Computed values

We ran PBE on Ni2AuSn in F-43m and found that its crystal density is 11.76 g/cc, its average nearest-neighbour interatomic distance is 2.708 angstrom, its unit-cell edge length a is 6.253 angstrom and its average distance from the Au site to its 8 nearest neighbors is 2.708 angstrom.
We ran PBE on TiSi2O6 in C2 and found that its crystal density is 2.400 g/cc, its average nearest-neighbour interatomic distance is 1.653 angstrom, its unit-cell edge length a is 9.480 angstrom, its b-axis lattice constant is 5.059 angstrom, its lattice constant c is 5.774 angstrom and its conventional unit cell angle β is 91.17 °.
As measured, Ti2N (I41/amd) has a = 4.149, c = 8.786 Å (powder neutron diffraction). As measured, Ti2N (P42/mnm) has a density of 4.91 g/cm³ (X-ray density). We ran LDA on δ′-Ti2N in I41/amd and found that its crystal density is 5.036 g/cc, its average nearest-neighbour interatomic distance is 2.016 angstrom, its unit-cell edge length a is 4.077 angstrom, its lattice constant c is 8.708 angstrom and its average distance from the Ti site to its 3 nearest neighbors is 2.035 angstrom.
When NaAg4Sb2 in R-3m is calculated with r2SCAN, the crystal density is 7.238 g/cc, the average nearest-neighbour interatomic distance is 2.886 angstrom, the unit-cell edge length a is 4.675 angstrom, the lattice constant c is 25.38 angstrom and the average first-shell bond length around the Ag site is 2.923 angstrom.
As measured, Ta (Im-3m) has a density of 16.7 g/cm³. We ran PBE on Ta in Fm-3m and found that its crystal density is 15.94 g/cc, its average nearest-neighbour interatomic distance is 2.987 angstrom, its unit-cell edge length a is 4.224 angstrom and its average distance from the Ta site to its 12 nearest neighbors is 2.987 angstrom.
When BaCaHf2O6 in P4/mmm is calculated with PBEsol, the crystal density is 7.546 g/cc, the average nearest-neighbour interatomic distance is 2.222 angstrom, the unit-cell edge length a is 5.813 angstrom, the lattice constant c is 4.105 angstrom and the average distance from the Ba site to its 12 nearest neighbors is 2.923 angstrom.
When Pd2AlSi2 in P-3m1 is calculated with PBEsol, the crystal density is 6.409 g/cc, the average nearest-neighbour interatomic distance is 2.442 angstrom, the unit-cell edge length a is 4.167 angstrom, the lattice constant c is 5.101 angstrom and the average distance from the Pd site to its 11 nearest neighbors is 2.705 angstrom.
Experiment gives ZnSiO3 (R-3) a density of 5.253 g/cm³ (ilmenite, X-ray density, powder X-ray diffraction) and a = 4.746, c = 13.757 Å (ilmenite). When ilmenite-type ZnSiO3 in R-3 is calculated with PBE, the crystal density is 5.039 g/cc, the average nearest-neighbour interatomic distance is 1.833 angstrom, the unit-cell edge length a is 4.804 angstrom, the lattice constant c is 14.00 angstrom and the closest interatomic contact involving zinc is 1.992 angstrom.
When TiZrC2 in P4/nmm is calculated with PBEsol, the crystal density is 5.921 g/cc, the average nearest-neighbour interatomic distance is 2.161 angstrom, the unit-cell edge length a is 3.196 angstrom, the lattice constant c is 8.958 angstrom and the average distance from the Ti site to its 6 nearest neighbors is 2.224 angstrom.
In experiments on GaP (F-43m), the density is 4.13 g/cm³ (zincblende, 300 K) and a = 5.451 Å (powder X-ray diffraction). We ran PBE on 3C-GaP and found that its crystal density is 4.007 g/cc, its average nearest-neighbour interatomic distance is 2.384 angstrom, its unit-cell edge length a is 5.506 angstrom and its average distance from the Ga site to its 4 nearest neighbors is 2.384 angstrom.
When Pb2SnZrO6 in P4/mmm is calculated with PBEsol, the crystal density is 8.614 g/cc, the average nearest-neighbour interatomic distance is 2.211 angstrom, the unit-cell edge length a is 4.124 angstrom, the lattice constant c is 8.163 angstrom and the average distance from the Sn site to its 6 nearest neighbors is 2.046 angstrom.
When TiOs (Pm-3m) is measured, a = 3.07 Å (CsCl type). When B2 TiOs in Pm-3m is calculated with PBE, the crystal density is 13.36 g/cc, the average nearest-neighbour interatomic distance is 2.679 angstrom, the unit-cell edge length a is 3.093 angstrom and the average distance from the Ti site to its 8 nearest neighbors is 2.679 angstrom.